Computed values

crystal, symmetry, system, lab value, method, remark, result
ordered AlAs0.4Sb0.6, "R-3m, #166", -, -, MVS, -, density of states within about 0.2 eV of the Fermi energy 0.320 states/eV per atom
L12 Ni3Co, Pm-3m, +0.8% biaxial strain in the (001) plane, "unstrained Ni3Co (Fm-3m): ordered moment 1.9 μB (for Co, neutron diffraction)", DFT (PBEsol), -, density of states within about 0.2 eV of the Fermi energy 1.518 states/eV per atom; ⟨v_F⟩ 2.201 10⁵ m/s; spin polarisation in the vicinity of the Fermi level -79.01 %; max. atomic spin moment m_s 1.709 μ_B; E_strained − E_unstrained 1.337 meV atom⁻¹; mean in-plane stress σ_∥ (positive = tensile) 2.348 GPa
PdNiSn4, P4/mmm, at 6 GPa, -, DFT-LDA, -, density of states within about 0.2 eV of the Fermi energy 0.386 states/eV per atom
ScIrRhGa, "F-43m, #216", -, -, DFT (PBEsol), -, cell volume per atom 14.7 Å3/atom
InGa3AlP5, R3m, -, -, AK13, -, conduction-band effective mass 0.23 m_e
W2Mo4RuRh, "Pmmm, #47", -, -, PET-OMAD-S (machine-learned potential), -, cell volume per atom 15.1 Å3/atom
ordered Ba0.5Sr0.5AgZn, "P-3m1, #164", -, -, PET-OMAD-S (machine-learned potential), -, bulk modulus K 38 GPa
MgPtCuTl, "F-43m, #216", -, -, PBEsol+SOC, without LO-TO splitting, ω_max(Γ) 240 cm-1
BaAg2Zn, R-3m, -, -, MACE-MPA-0 (machine-learned potential), without LO-TO splitting, ω_max(Γ) 133 cm-1
rock-salt CaO, Fm-3m, +0.8% uniaxial strain along [110], "unstrained CaO (Fm-3m): volume 13.97 Å³/atom (293 K, diffraction)", r2SCAN+D3(BJ), -, cell volume per atom 13.7 Å3/atom
AgAlSiO4, "I-4, #82", -, -, TPSS, doubtful: it includes the strain energy of another functional's geometry, formation energy per atom -2.33 eV/atom
BeZnGe2P2As2, "P1, #1", -, -, HSEsol+SOC, -, longitudinal sound velocity v_l (polycrystalline) 5.926 km/s; polycrystalline transverse sound velocity 3.531 km/s; Debye temperature from elastic wave velocities 432.8 K
Mg3Se2Te, "I-4m2, #119", -, -, DFT (PBEsol), -, density 3.493 g cm⁻³; mean nearest-neighbor separation 2.617 Å; length of lattice vector a 4.330 Å; c lattice constant 18.18 Å; average of the 4 shortest interatomic distances from the Mg site 2.645 Å
Pb3Sn2S3Se2, "R3m, #160", -, -, DFT (PBEsol), -, formation energy per atom -0.51 eV/atom
Sc2S2Te, "Immm, #71", +3% biaxial strain in the (100) plane, -, HSE06 hybrid DFT, -, theoretical E_gap 1.46 eV
β-NaFeO2-type MgSiN2, -, +2.25% biaxial strain in the (100) plane, -, r2SCAN meta-GGA, -, E_strained − E_unstrained 12.12 meV atom⁻¹; mean in-plane stress σ_∥ (positive = tensile) 7.969 GPa
ZrSiC2, R3m, -, -, SevenNet-0 (machine-learned potential), -, cell volume per atom 13.4 Å3/atom
ordered Ba0.5Sr2.5MgAg2, "I4/mmm, #139", -, -, r2SCAN meta-GGA, -, density of states within about 0.4 eV of the Fermi energy 0.769 states/eV per atom; highest phonon frequency at q = 0 for the cell used in the calculation 163.2 cm-1; mixing enthalpy with respect to P4/mmm Ba3MgAg2 and P4/mmm Sr3MgAg2 1.240 meV atom⁻¹
ordered Sc0.2Ga0.8N, "I-4m2, #119", -, -, SCAN, -, harmonic mean of the directional hole effective masses 0.734 m_e
Ti3GaC, "Cmcm, #63", -1.6% uniaxial strain along [001], -, r2SCAN meta-GGA, -, cell volume per atom 13.9 Å3/atom
GaAl2PAs2, "I-4m2, #119", +1.2% biaxial strain in the (001) plane, -, DFT (PBEsol), -, cell volume per atom 22.2 Å3/atom
Mg2BN2Br, "C2/c, #15", -, -, r2SCAN meta-GGA, -, cell volume per atom 15.4 Å3/atom
Sc2IrCo, "Fm-3m, #225", -, -, v2-sregTM, -, net magnetization 0.11 μB per atom
CoRhF6, "R-3, #148", -, -, DFT-LDA, -, net magnetization 0.49 μB per atom
LaAlSb2S6, "R3m, #160", -, -, DFT-LDA, -, harmonic mean of the directional hole effective masses 0.630 m_e
Na2ZnSiS2Se2, Fmm2, -, -, HSE06 hybrid DFT, -, lowest ω_opt(Γ) (< 0 if imaginary) 67.79 cm-1
Cl, "Fmmm, #69", at 2 GPa, Cl (Cmce) at ambient pressure: volume 29.05 Å³/atom (diffraction), vdW-DF3-opt2, -, cell volume per atom 24.2 Å3/atom
ZrNb3Al2C2, "P3m1, #156", -, -, PET-OMAD-S (machine-learned potential), -, VRH shear modulus G 100.8 GPa; Young's modulus (Voigt–Reuss–Hill average) 246.6 GPa; elastic constant C11 266.4 GPa; elastic constant C12 76.31 GPa; elastic constant C13 95.50 GPa; elastic constant C33 271.4 GPa
ordered IrBiSe0.75S0.25, "R3, #146", -, -, HSE06 hybrid DFT, -, cell volume per atom 20.5 Å3/atom
FeAgO4, "I-4, #82", -, -, MACE-MPA-0 (machine-learned potential), -, cell volume per atom 16.0 Å3/atom
NbRh2Hg, "I4/mmm, #139", "+2% biaxial strain in the (001) plane, other dimensions held", -, DFT (PBEsol), without LO-TO splitting, ω_max(Γ) 169 cm-1
ordered InP0.5Sb0.5, "R3m, #160", -, -, DFT-LDA, -, bulk modulus K 55 GPa